{"compound": "rhombohedral CuBa₂O₂F", "space_group": "R-3m, rhombohedral", "method": "SevenNet-l3i5 (machine-learned potential)", "remark": "without LO-TO splitting", "highest zone-center phonon frequency [cm-1]": 621}
{"compound": "CaSnO3", "space_group": "R-3", "system": "-2% uniaxial strain along [11-20]", "method": "DFT-r2SCAN", "remark": "without LO-TO splitting", "highest zone-center phonon frequency [cm-1]": 629}
{"compound": "Zr3N2", "space_group": "R-3m", "method": "PET-OMat-S (machine-learned potential)", "remark": "without LO-TO splitting", "highest zone-center phonon frequency [cm-1]": 455}
{"compound": "cubic ZnCuYLa", "space_group": "F-43m, cubic", "method": "PET-MAD-S 1.6 (machine-learned potential)", "remark": "without LO-TO splitting", "highest zone-center phonon frequency [cm-1]": 133}
{"compound": "W4ZnGeC2", "space_group": "P-6m2", "method": "PET-OMAD-S (machine-learned potential)", "remark": "without LO-TO splitting", "highest zone-center phonon frequency [cm-1]": 654}
{"compound": "hexagonal ordered Ba₀.₅Ca₀.₅As", "space_group": "P-6m2, hexagonal", "system": "+1% uniaxial strain along [1-100]", "method": "SG4", "remark": "without LO-TO splitting", "highest zone-center phonon frequency [cm-1]": 222}
{"compound": "tetragonal AgCoBa₂C", "space_group": "P4/mmm, tetragonal", "system": "at 1.5 GPa", "method": "DFT-PBEsol", "remark": "without LO-TO splitting", "highest zone-center phonon frequency [cm-1]": 708}
{"compound": "cubic AlTi₃C", "space_group": "Pm-3m, cubic", "method": "HSEsol", "remark": "without LO-TO splitting", "highest zone-center phonon frequency [cm-1]": 737}
{"compound": "monoclinic Y₄S₂TeSeH₄", "space_group": "C2/m, monoclinic", "system": "on the lattice of La4S2TeSeH4", "method": "DFT-PBEsol", "remark": "without LO-TO splitting", "highest zone-center phonon frequency [cm-1]": 924}
{"compound": "orthorhombic ordered BaMgSe₀.₅S₁.₅", "space_group": "Pmm2, orthorhombic", "method": "r2SCAN+D3(BJ)-ATM", "remark": "without LO-TO splitting", "highest zone-center phonon frequency [cm-1]": 343}
{"compound": "NaCl-type cesium fluoride", "system": "-0.8% uniaxial strain along [001]", "method": "DFT-PBEsol", "remark": "without LO-TO splitting", "highest zone-center phonon frequency [cm-1]": 128, "observed": "CsF (Fm-3m): highest zone-centre phonon 127 cm⁻¹ (film, far-infrared transmission)"}
{"compound": "Zr6Ta3Ir2Rh", "space_group": "Cmmm", "system": "+1.5% biaxial strain in the (100) plane", "method": "PET-OMAD-S (machine-learned potential)", "remark": "without LO-TO splitting", "highest zone-center phonon frequency [cm-1]": 202}